Compound; Symmetry; System; Functional; Mean atomic volume [A^3/atom]; expt.
WPO5; Pnma; -; DFT-PBEsol; 14.2; WPO5 (Pna21): volume 13.67 Å³/atom (diffraction)
InNbO4; P-4m2; -; MACE-MPA-0 (machine-learned potential); 11.7; InNbO4 (P2/c): volume 11.96 Å³/atom (diffraction)
ordered In₀.₇₅Ga₀.₂₅S; I-42m; -; DFT-PBE; 25.7; -
NaBiS₂ (sodium bismuth sulfide); I4₁/amd; biaxially strained by -1% in the (001) plane; PET-MAD-S 1.6 (machine-learned potential); 23.0; -
ordered Mg₃Sb₁.₅As₀.₅; R-3m; at p = 3 GPa; TPSS; 26.2; -
BaTiS3; R3m; -; SCAN; 22.7; BaTiS3 (P63/mmc): volume 22.92 Å³/atom (diffraction)
rutile vanadium dioxide; P4₂/mnm; -; DFT-PBE; 10.1; volume 9.77 Å³/atom (diffraction)
VTiNbO6; Cm; -1.5% biaxial strain in the (001) plane; MACE-MPA-0 (machine-learned potential); 12.1; -
ordered Ga₀.₅Al₀.₅N; P3m1; ordered, space group P3m1, 38% unlike pairs; PET-MAD-S 1.6 (machine-learned potential); 10.9; -
RuO4; P-43n; -; rev-vdW-DF2; 15.3; -
ScBiFe₂O₆; R3; -; DFT-PBE; 11.9; -
ordered Sc₀.₈Al₀.₂N; I4/mmm; -; DFT-PBEsol; 10.7; -